First-principles data

Formula	Space group	Case	Functional	Result	experiment
14H polytype of PbI2	-	-	HISS	calculated direct gap Eg,dir 3.147 eV	PbI2 (P-3m1): band gap 2.55 eV
Ag2HgSnS3Te	Cm	(010) surface, 12.3 Å film	HSE06	calculated direct gap Eg,dir 1.692 eV	-
YBr3	R-3	2D form, 4L	HISS	calculated direct gap Eg,dir 5.824 eV; directional harmonic mean hole mass ⟨1/mh*⟩⁻¹ 6.271 mₑ	-
AlGa2InSe6	C2/c	(001)-oriented surface, 13.0-Å-thick slab	HSE06	calculated direct gap Eg,dir 1.808 eV	-
CdMgTe2	R3m	(11-20)-oriented surface, 4.6-Å-thick slab	PBEsol	calculated direct gap Eg,dir 2.381 eV	-
AlGaAsSb	R3m	(11-20)-oriented surface, 4.2-Å-thick slab	HSE03	calculated direct gap Eg,dir 2.082 eV	-
ZnLiFrPo2	I-4m2	-	HISS	calculated direct gap Eg,dir 1.532 eV	-
Be2HgZnTe4	P3m1	(11-20) surface, 8.3 Å film	HSE06	calculated direct gap Eg,dir 2.455 eV	-
orthorhombic KCN	Pmmn	(001)-oriented surface, 21.1-Å-thick slab	N12-SX	calculated direct gap Eg,dir 6.606 eV	-
SnPb2SeTe2	P3m1	(11-20)-oriented surface, 6.7-Å-thick slab	HISS+SOC	calculated direct gap Eg,dir 1.055 eV	-
WMoS3Se	C2/m	-	vdW-DF-cx	calculated direct gap Eg,dir 1.462 eV	-
ZnCaPH	R-3m	(11-20)-oriented surface, 6.0-Å-thick slab	LDA	calculated direct gap Eg,dir 1.081 eV	-
KNaCd2Sb2	P-3m1	-	r2SCAN+rVV10	calculated direct gap Eg,dir 0.265 eV	-
PtSnS2Se2	Cm	2D form, 4L	HSE06+D3	calculated direct gap Eg,dir 1.066 eV	-
SnGeSe4	P-42c	(101)-oriented surface, 10.1-Å-thick slab	HSE06	calculated direct gap Eg,dir 2.028 eV	-
NaLi2LaP2	P-3m1	(11-20) surface, 6.4 Å film	HSE12	calculated direct gap Eg,dir 1.714 eV	-
Ca2RaAs2	P-3m1	-	SCAN	calculated direct gap Eg,dir 1.822 eV	-
KH2N	P21212	-	TASK	calculated direct gap Eg,dir 5.236 eV	-
Bi2BaO4	R-3m	2D form, 3L	r2SCAN+D3(BJ)	calculated direct gap Eg,dir 2.890 eV	-
vacancy-ordered double perovskite Cs2TeCl6	Fm-3m	(111) surface, 18.1 Å film	SCAN	calculated direct gap Eg,dir 2.939 eV	-
In2BaTe4	P4/nbm	-	HSE12	calculated direct gap Eg,dir 1.872 eV	-
SrMg2I6	C2/m	-	HSE06+D3	calculated direct gap Eg,dir 4.401 eV	-
Al4InPSb4	I-4	(100)-oriented surface, 9.6-Å-thick slab	HSE06	calculated direct gap Eg,dir 1.079 eV	-
Al2CaSe4	I422	(100)-oriented surface, 7.4-Å-thick slab	HSE06	calculated direct gap Eg,dir 3.859 eV	-
Li2RbF3	I4/mmm	(100)-oriented surface, 3.8-Å-thick slab	r²SCAN	calculated direct gap Eg,dir 6.619 eV	-
AlIn2PAs2	I-4m2	(100)-oriented surface, 6.2-Å-thick slab	HSE06	calculated direct gap Eg,dir 1.457 eV	-
TiRuIrAl	F-43m	-	r²SCAN	calculated direct gap Eg,dir 0.521 eV	-
Zr4S7Se	Cm	2D form, 1 ML	HSE06+D3	calculated direct gap Eg,dir 1.816 eV	-
Pb4GeSe5	I4	(100)-oriented surface, 9.5-Å-thick slab	HSE06	calculated direct gap Eg,dir 1.653 eV	bulk Pb4GeSe5 (alloy, Fm-3m): band gap 0.35 eV (300 K)
CdHg2Zn2Te5	R3m	(010) surface, 8.9 Å film	mBEEF	calculated direct gap Eg,dir 1.331 eV	-
Ga2In2BAs5	R3m	(11-20)-oriented surface, 4.0-Å-thick slab	v2-sregTM	calculated direct gap Eg,dir 1.730 eV	-
MgTe	Pmmn	(010)-oriented surface, 14.0-Å-thick slab	HISS+SOC	calculated direct gap Eg,dir 3.392 eV	bulk MgTe (F-43m): band gap 3.5 eV (quoted in the Experimental column of Table 1)